DFT results

Within r2SCAN0, Sc$_3$CrO$_6$ in R$\bar{3}$ is found to have a V/N of 11 A^3/atom.

Within r2SCANh, beta-Ge$_3$N$_4$ in P6$_3$/m is found to have a V/N of 12 A^3/atom.

Measurements on LaTe (Fm-3m) find a volume of 33.22 Å³/atom (diffraction). rock salt LaTe was studied in revPBE+D3, where its V/N equals 32 A^3/atom.

In the lab, CdGa2S4 (I-4) shows a volume of 22.37 Å³/atom (diffraction). defect chalcopyrite CdGa$_2$S$_4$ was studied in LAK, where its V/N equals 24 A^3/atom.

Measurements on RbF (Fm-3m) find a volume of 22.43 Å³/atom (diffraction). Within LDA, rock salt RbF in Fm$\bar{3}$m is found to have a V/N of 20 A^3/atom.

When ZrSiS (P4/nmm) is measured, the volume is 16.86 Å³/atom (diffraction). ZrSiS in P4/nmm was studied in LAK, where its V/N equals 18 A^3/atom.

As measured, Cs3Sb2Br9 (P-3m1) has a volume of 37.80 Å³/atom (diffraction). Within PBE0, Cs$_3$Sb$_2$Br$_9$ in P$\bar{3}$m1 is found to have a V/N of 40 A^3/atom.

In experiments on YbCd6 (I23), the volume is 22.76 Å³/atom (diffraction). YbCd$_6$ in I23 was studied in LDA, where its V/N equals 21 A^3/atom.

As measured, HoPO4 (I41/amd) has a volume of 11.86 Å³/atom (diffraction). HoPO$_4$ in I4$_1$/amd was studied in r2SCAN, at 300 K with vibrations, where its V/N equals 12 A^3/atom.

TlBiTe2 in R-3m was studied in optB88-vdW, where its V/N equals 36 A^3/atom.

Experiment gives ZnCO3 (R-3c) a volume of 9.39 Å³/atom (diffraction). Within MACE-MPA-0 (a learned potential that was trained on PBE), at its own relaxed structure and not DFT's, calcite-type ZnCO$_3$ is found to have a V/N of 10 A^3/atom.

When NbSe3 (P21/m) is measured, the volume is 21.24 Å³/atom (diffraction). Within PBE0, NbSe3 in P21/m is found to have a V/N of 23 A^3/atom.

As measured, Sm (R-3m) has a volume of 33.12 Å³/atom (diffraction). Within BLYP, alpha-Sm is found to have a V/N of 35 A^3/atom.

orthorhombic ZnSiN2 in Pna21 was studied in RPBE, where its V/N equals 11 A^3/atom.

In the lab, CrPt3 (Pm-3m) shows a volume of 14.52 Å³/atom (diffraction). L12-ordered CrPt$_3$ was studied in revPBE+D3, where its V/N equals 14 A^3/atom.

In experiments on SbO2 (Pna21), the volume is 12.90 Å³/atom (diffraction). SbO2 in Pna21 was studied in SCAN, where its V/N equals 13 A^3/atom.

Experimentally, Cr3Ga (Pm-3n) has a volume of 12.58 Å³/atom (diffraction). A15 Cr$_3$Ga was studied in LAK, where its V/N equals 15 A^3/atom.

In the lab, CaMn2O4 (Pbcm) shows a volume of 10.84 Å³/atom (280 K, diffraction). CaMn$_2$O$_4$ in Pbcm was studied in BEEF-vdW, where its V/N equals 12 A^3/atom.

Measurements on Cu2MgSiS4 (Pmn21) find a volume of 18.83 Å³/atom (293 K, diffraction). wurtzite-stannite Cu$_2$MgSiS$_4$ was studied in vdW-DF3-opt2, where its V/N equals 19 A^3/atom.

In the lab, SnTe (Fm-3m) shows a volume of 31.45 Å³/atom (diffraction). rock salt SnTe in Fm$\bar{3}$m was studied in PET-MAD (a learned potential that was trained on r2SCAN), at its own relaxed structure and not DFT's, where its V/N equals 33 A^3/atom.

Within r2SCAN+D4, spinel ZnCo$_2$O$_4$ is found to have a V/N of 9 A^3/atom.

Measurements on IrSn2 (Fm-3m) find a volume of 21.22 Å³/atom (diffraction). IrSn$_2$ in Fm$\bar{3}$m was studied in r²SCAN, where its V/N equals 22 A^3/atom.

When PbFe12O19 (P63/mmc) is measured, the volume is 10.44 Å³/atom (diffraction). Within HSE06+D3, lead hexaferrite (PbFe$_{12}$O$_{19}$) (remark: D3 may have made this false) is found to have a V/N of 11 A^3/atom.

As measured, Ca5(BO3)3F (Cm) has a volume of 12.59 Å³/atom (diffraction). Ca5(BO3)3F in Cm was studied in r2SCANh, where its V/N equals 13 A^3/atom.